First-principles data

At the r²SCAN level, PbSrTe2 (space group P4/mmm) shows a volume per atom of 36.4 Å³ per atom.

At the r²SCAN level, Li2Lu2Pd2SiSn (space group R3m) shows a volume per atom of 17.0 Å³ per atom.

At the AM05 level, Y2W (space group I4/mmm) (at 8 GPa) shows a volume per atom of 22.1 Å³ per atom.

According to GGA-PBEsol, CoMn2Si (space group F-43m) has a volume per atom of 10.7 Å³ per atom.

According to GGA-PBEsol, RuCo2NiIrAl5 (space group Amm2) has a volume per atom of 12.2 Å³ per atom.

According to mBEEF, NbCo2Al3 (space group P4/mmm) has a volume per atom of 12.8 Å³ per atom.

According to PET-OMat-S (machine-learned potential), NbW2Re4 (space group I4mm) has a volume per atom of 15.9 Å³ per atom.

According to GFN1-xTB (tight binding), Nb3Se8Zr (space group R-3m) (-1.2% (0001) biaxial strain) (remark: doubtful: it relaxed to a cell whose proportions differ from the given one's by over 8%) has a volume per atom of 18.9 Å³ per atom.

At the GGA-PBEsol level, LTO CuLa2O4 shows a volume per atom of 13.3 Å³ per atom. Experimentally, CuLa2O4 (Cmce) has a volume of 13.63 Å³/atom (diffraction).

According to GGA-PBEsol, GeNi3Si2 (space group Pmm2) has a volume per atom of 11.8 Å³ per atom.

According to optPBE-vdW, Hf3LiPtZr3 (space group R3) has a volume per atom of 20.6 Å³ per atom.

At the r²SCAN level, CPbYb3 (space group Pm-3m) (remark: doubtful: two programs disagree under PBEsol) shows a volume per atom of 24.0 Å³ per atom.

According to MACE-MPA-0 (machine-learned potential), Ge4HfPd2Ti (space group P4mm) has a volume per atom of 16.8 Å³ per atom.

At the GGA-PBEsol level, Cu3FeNi3 (space group I4mm) shows a volume per atom of 10.9 Å³ per atom.

According to PET-OMat-S (machine-learned potential), Ru2WZn (space group P4/mmm) has a volume per atom of 14.4 Å³ per atom.

According to r²SCAN, Hf2Ni2Au (space group P4/mbm) (-1% biaxial strain in the (100) plane) has a volume per atom of 15.7 Å³ per atom.